DFT (PBEsol) predicts that Pb2BiNbO6 (No. 123) has a cell volume per atom of 15.0 Å^3/atom.

DFT (LDA) predicts that SnZn2SeTe2 (No. 164) has a cell volume per atom of 23.0 Å^3/atom.

DFT (LDA) gives ordered GaP0.75As0.25 (No. 115) ((001) biaxial strain, ε = -1.6%) a cell volume per atom of 19.9 Å^3/atom.

When Pd (Fm-3m) is measured, the volume is 14.71 Å³/atom (diffraction). PET-MAD-S 1.6 (machine-learned potential) gives palladium a cell volume per atom of 14.9 Å^3/atom.

DFT (r2SCAN) predicts that TaW (Cmmm) has a cell volume per atom of 16.8 Å^3/atom.

GFN1-xTB (tight binding) predicts that Cu7Zn (No. 10) has a cell volume per atom of 14.7 Å^3/atom.

Measurements on VSe (P63/mmc) find a volume of 16.59 Å³/atom (diffraction). DFT (PBEsol) gives VSe (P63mc) a cell volume per atom of 23.0 Å^3/atom.

As measured, unstrained GaPO4 (P3121) has a volume of 12.74 Å³/atom (293 K, diffraction). CHGNet 0.3.0 (machine-learned potential) gives α-GaPO4 (P3121) (+2% biaxial strain in the (0001) plane) a cell volume per atom of 14.3 Å^3/atom.

rev-vdW-DF2 predicts that CdCl2-type cadmium bromide (No. 166) has a cell volume per atom of 29.7 Å^3/atom.

DFT (PBEsol) gives Ni3Sn2Bi2 (No. 12) a cell volume per atom of 18.9 Å^3/atom.

DFT (LDA) gives pyrochlore bismuth ruthenate a cell volume per atom of 12.0 Å^3/atom.

In the lab, CsH2PO4 (P21/m) shows a volume of 14.67 Å³/atom (diffraction). SevenNet-0 (machine-learned potential) predicts that CsH2PO4 (P21/m) has a cell volume per atom of 15.4 Å^3/atom.

DFT (PBE) gives zinc metagermanate (No. 15) (uniaxial strain ∥ [001]: +3.6%) a cell volume per atom of 13.5 Å^3/atom.

DFT (PBEsol) predicts that NaClF2 (No. 166) has a cell volume per atom of 15.8 Å^3/atom.

PBE+U predicts that Cr2Rh2O7 (No. 227) has a cell volume per atom of 10.1 Å^3/atom.

rigid-ion Morse (force field) gives ordered ZrGe0.5Si0.5O4 (No. 115) ((100) biaxial strain, ε = -1.5%) a cell volume per atom of 25.2 Å^3/atom.

SevenNet-0 (machine-learned potential) gives ordered Sn0.25Ge0.25Si0.5O2 (No. 6) ((010) biaxial strain, ε = +1%) a cell volume per atom of 9.7 Å^3/atom.

DFT (r2SCAN) predicts that Pb2AlTaO6 (No. 123) has a cell volume per atom of 12.2 Å^3/atom.

PET-OMAD-S (machine-learned potential) gives SiGe7 (P3m1) a cell volume per atom of 22.4 Å^3/atom.

DFT (r2SCAN) predicts that NiCu (No. 187) has a cell volume per atom of 10.9 Å^3/atom.

Experiment gives unstrained WP2 (C2/m) a volume of 14.60 Å³/atom (diffraction). DFT (PBEsol) predicts that α-tungsten diphosphide (uniaxial strain ∥ [001]: +1%) has a cell volume per atom of 14.5 Å^3/atom.

PET-OMat-S (machine-learned potential) predicts that MgMnZnN3 (No. 9) ((100) biaxial strain, ε = -2.4%) has a cell volume per atom of 11.5 Å^3/atom.

Experimentally, unstrained KLaTiO4 (P4/nmm) has a volume of 14.20 Å³/atom (298 K, diffraction). DFT (PBEsol) gives KLaTiO4 (P4/nmm) (+1.6% biaxial strain in the (001) plane) a cell volume per atom of 14.2 Å^3/atom.

SevenNet-0 (machine-learned potential) predicts that ordered AlAs0.25P0.75 (No. 215) has a cell volume per atom of 21.5 Å^3/atom.

DFT (LDA) gives GeSiO4 (C2) (at 6 GPa) a cell volume per atom of 12.2 Å^3/atom.

DFT (PBEsol) gives Ga2AlSbAs2 (No. 156) a cell volume per atom of 25.0 Å^3/atom.

DFT (r2SCAN) gives Sc3Y2N5 (No. 71) a cell volume per atom of 12.7 Å^3/atom.

DFT (PBEsol) gives TaCu (No. 12) (uniaxial strain ∥ [100]: -1%) a cell volume per atom of 15.0 Å^3/atom.

DFT (PBE) predicts that Hf3ZrTiN5 (Imm2) (-1.5% biaxial strain in the (001) plane) has a cell volume per atom of 11.2 Å^3/atom.

DFT (PBEsol) predicts that ordered GaSb0.5As0.5 (No. 156) has a cell volume per atom of 25.6 Å^3/atom.

SevenNet-0 (machine-learned potential) gives ordered Sn0.25Ge0.75Se (No. 65) a cell volume per atom of 24.2 Å^3/atom.

Tersoff (force field) predicts that C2Si3 (No. 8) (uniaxial strain ∥ [100]: -3.6%) has a cell volume per atom of 11.8 Å^3/atom.